First-principles data

[PET-MAD-S 1.6 (machine-learned potential)] CaZnPF in P-6m2, No. 187, at 6 GPa: average volume per atom = 21.2 Å^3/atom
[DFT (PBE)] LiAuS in Fddd, +1% biaxial strain in the (100) plane: average volume per atom = 19.6 Å^3/atom; vs experiment: unstrained LiAuS (Fddd): volume = 18.69 Å³/atom (153 K, diffraction)
[MACE-MPA-0 (machine-learned potential)] rubidium gallium aluminum oxide (Rb6GaAlO6) in Cm, No. 8, -1.2% biaxial strain in the (001) plane: average volume per atom = 20.5 Å^3/atom
[DFT (r2SCAN)] rock-salt HgS in Fm-3m: average volume per atom = 21.2 Å^3/atom; vs experiment: HgS (F-43m): volume = 25.05 Å³/atom (diffraction)
[MACE-MPA-0 (machine-learned potential)] Li7BiO6 in R3: average volume per atom = 10.3 Å^3/atom
[DFT (PBEsol)] Pb3Zn3S5Se in P3m1: average volume per atom = 25.7 Å^3/atom
[DFT-LDA] rutile TiO2 in P42/mnm: average volume per atom = 10.1 Å^3/atom; vs experiment: volume = 10.39 Å³/atom (diffraction)
[PBE+D3(BJ)] Mo2S3Se in P3m1, No. 156: average volume per atom = 17.8 Å^3/atom
[DFT (PBE)] yttrium scandium gallium nitride (YScGaN3) in I4mm, No. 107: average volume per atom = 12.5 Å^3/atom
[DFT (PBE)] TiVCo2Si2 in P21/m: average volume per atom = 12.5 Å^3/atom
[PET-MAD-S 1.6 (machine-learned potential)] hafnium tungsten oxide (HfWO5) in Pmn21, No. 31, at 2.5 GPa: average volume per atom = 14.0 Å^3/atom
[PET-OMat-S (machine-learned potential)] barium lanthanum copper oxide (Ba2La2CuO6) in I4/mmm, No. 139: average volume per atom = 17.6 Å^3/atom
[DFT (r2SCAN)] SbO2 in P42/mnm: average volume per atom = 13.5 Å^3/atom; vs experiment: SbO2 (Pna21): volume = 12.83 Å³/atom (diffraction)
[rev-vdW-DF2] 1T-HfSe2 in P-3m1, No. 164: average volume per atom = 24.8 Å^3/atom
[optB88-vdW] intermetallic Au7Ag3Sn2Bi3 in P3m1, No. 156, at 6 GPa: average volume per atom = 22.2 Å^3/atom
[SevenNet-0 (machine-learned potential)] rubidium tin oxide (Rb2Sn2O3) in R-3m, No. 166: average volume per atom = 24.9 Å^3/atom; vs experiment: volume = 23.07 Å³/atom (diffraction)
[EAM (force field)] Re in Fm-3m, No. 225: average volume per atom = 14.8 Å^3/atom; vs experiment: Re (P63/mmc): volume = 14.71 Å³/atom (diffraction)
[rigid-ion Morse (force field)] barium strontium titanium oxide (Ba2SrTi3O9) in Amm2, No. 38, +2.4% biaxial strain in the (001) plane (remark: doubtful): average volume per atom = 13.0 Å^3/atom
[PET-MAD-S 1.6 (machine-learned potential)] Sb2TiGaO6 in I4/m, No. 87, at 12 GPa: average volume per atom = 10.9 Å^3/atom
[DFT (r2SCAN)] B3 ZnO, +2% biaxial strain in the (111) plane: average volume per atom = 12.1 Å^3/atom; vs experiment: unstrained ZnO (P63mc): volume = 11.90 Å³/atom (298 K, diffraction)
[DFT (PBE)] BaSrZr2O6 in Amm2: average volume per atom = 14.9 Å^3/atom
[PET-OMat-S (machine-learned potential)] Co3Ir2Si10 in R-3m, -2.4% biaxial strain in the (010) plane: average volume per atom = 13.7 Å^3/atom
[DFT (r2SCAN)] VO2 in I4/mmm, -1% biaxial strain in the (100) plane: average volume per atom = 23.3 Å^3/atom; vs experiment: unstrained VO2 (P21/c): volume = 9.79 Å³/atom (diffraction)
[SevenNet-l3i5 (machine-learned potential)] CaTi2SnO6 in Fm-3m: average volume per atom = 12.0 Å^3/atom
[DFT-LDA] calcium titanium oxide (CaTiO3) in Pnma, No. 62: average volume per atom = 10.7 Å^3/atom; vs experiment: volume = 11.18 Å³/atom (diffraction)
[DFT (PBE)] hafnium zirconium ruthenium nitride (HfZrRuN3) in P-3m1, No. 164: average volume per atom = 11.2 Å^3/atom
[DFT (PBEsol)] Cu3Au-type TiPt3: average volume per atom = 14.8 Å^3/atom; vs experiment: volume = 14.80 Å³/atom (diffraction)
[MACE-MPA-0 (machine-learned potential)] copper gallium oxide (Cu3GaO3) in R32, No. 155: average volume per atom = 12.0 Å^3/atom
[DFT (PBE)] barium zirconium iron oxide (Ba2ZrFeO6) in Fm-3m, No. 225, at 12 GPa (remark: doubtful): average volume per atom = 12.4 Å^3/atom
[WC] B20 CoGe in P213, at 2 GPa: average volume per atom = 11.9 Å^3/atom
[DFT (PBEsol)] magnesium tin oxide (MgSnO2) in P21/m, No. 11, -0.5% uniaxial strain along [010]: average volume per atom = 15.8 Å^3/atom
[SevenNet-0 (machine-learned potential)] In2GaAs3 in P3m1: average volume per atom = 27.7 Å^3/atom